DFT results

## orthorhombic germanium monosulfide
DFT-LDA results
calculated band-gap energy: 1.07 eV
lab value: band gap 1.6 eV

## anti-litharge copper iodide, freestanding sheet, 2 ML
PBEsol+D3(BJ) results
calculated band-gap energy: 1.77 eV
lab value: bulk CuI (F-43m): band gap 2.95 eV

## (010)-oriented ZnPbO2 surface (P2_1/m), 16.5 Å thick
HSE06+D3(BJ) results
remark: doubtful: the cells may differ in a second way, such as a distortion that only some of them made, so their differences needn't come from the stated change
calculated band-gap energy: 2.74 eV

## HfTiO4 (P21/m), (010) surface, 3.6 Å film
HSEsol results
calculated band-gap energy: 5.38 eV
lab value: HfTiO4 (orthorhombic, Pbcn): optical gap 3.42 eV (film, annealed, indirect allowed transition, XPS Hf:Ti 0.38:0.62, optical absorption)

## (11-20)-oriented CdMgSSe surface (P3m1), 6.2 Å thick
PBE0@PBE results
calculated band-gap energy: 3.88 eV

## (11-20)-oriented GaAl2P2As surface (P3m1), 3.9 Å thick
HSE06@PBE results
calculated band-gap energy: 2.84 eV

## (11-20)-oriented SnSi3 surface (P3m1), 6.0 Å thick hydrogen-passivated film
GGA-PBE results
calculated band-gap energy: 2.06 eV

## AlPN2 (C2/m), freestanding sheet, 2 ML
rev-vdW-DF2 results
calculated band-gap energy: 1.52 eV

## CoVP2 (P63/mmc)
GGA-PBE results
calculated band-gap energy: 0.00 eV

## (010)-oriented Ga5AlP6 surface (Cm), 5.8 Å thick
HSE06@PBE results
calculated band-gap energy: 1.15 eV

## RhTe2 (Pa-3), (001) surface, 9.6 Å film
r²SCAN results
calculated band-gap energy: 0.00 eV
lab value: bulk RhTe2 (pyrite type, Pa-3): band gap 0 eV (a metal, no gap)

## orthorhombic indium monosulfide
PBEsol0 results
calculated band-gap energy: 2.10 eV
lab value: band gap 2.07 eV (orthorhombic, 4.2 K)

## RuCo3Si8 (Pm-3m)
AM05 results
calculated band-gap energy: 0.00 eV

## Pd4Au3Ag2In3 (Imm2), (010) surface, 6.3 Å film
GGA-PBE results
calculated band-gap energy: 0.00 eV

## (11-20)-oriented ZnCd2SeTe2 surface (P3m1), 8.8 Å thick
GGA-PBEsol results
calculated band-gap energy: 1.40 eV

## ZrPtGe (F-43m), (110) surface, 4.3 Å film
GGA-PBE results
remark: doubtful: the gap is so narrow that the bands may be crossed or inverted
calculated band-gap energy: 0.13 eV